compound, symmetry, system, method, remark, result, expt.
C3 N1 Ti4, Pm-3m, -, RPBE, -, DOS within ~0.2 eV of E_F 0.230 states/eV per atom; isotropic shear modulus μ (Hill approximation) 186.0 GPa; aggregate Young's modulus Y (VRH) 446.4 GPa; single-crystal elastic constant C11 503.4 GPa; single-crystal elastic constant C12 120.4 GPa; single-crystal elastic constant C44 182.4 GPa, -
Li7 Mn2 O6 Rb1, C2/m, -, PBE+U, -, volume 12.3 A^3/atom, -
WRu3, R-3m, -, PET-OMAD-S (machine-learned potential), -, formation energy 0.39 eV atom⁻¹, -
Co1 Hf1 Ni1 Si2, I-4m2, (110) in-plane biaxial strain of +3.6%, RPBE, -, DOS within ~0.2 eV of E_F 0.625 states/eV per atom; spin polarization near E_F 2.85 %; largest atomic spin magnetic moment 0.399 μB, -
Zn3SSeTe, P3m1, -1.5% biaxial strain in the (0001) plane, PBE+D3(BJ), -, electron band mass 0.11 m0, -
O6 Pb1 Sn2 Sr1, Amm2, -, PBE0, -, calculated min. direct gap 4.231 eV, -
Sn4S3Se5, P3m1, -, PBE+D3(BJ), -, ρ 5.803 g/cc; average nearest-neighbour interatomic distance 2.744 Å; lattice constant a 3.748 Å; c 22.72 Å; Sn-site bond length averaged over the 6 nearest neighbours 2.753 Å, -
Ba2 I2 O1, Ibam, -, LDA, -, isotropic shear modulus μ (Hill approximation) 10.73 GPa; aggregate Young's modulus Y (VRH) 28.87 GPa; VRH Poisson's ratio 0.345; polycrystalline P-wave velocity 2.879 km s⁻¹; polycrystalline transverse sound velocity 1.401 km s⁻¹, -
RbCdBr3, Pm-3m, -, LDA, -, incompressibility 33 GPa, -
Cu3 In1 O7 Sr2, Pmmm, at 4 gigapascals, r²SCAN, -, volume 11.9 A^3/atom, -
body-centered cubic W, -, -, r2SCAN+rVV10, -, volume 15.8 A^3/atom, "volume = 15.85 Å³/atom (298 K, diffraction)"
hexagonal K3Sb, -, -, LDA, without LO-TO splitting, highest-frequency Γ mode without LO–TO splitting 140 cm-1, -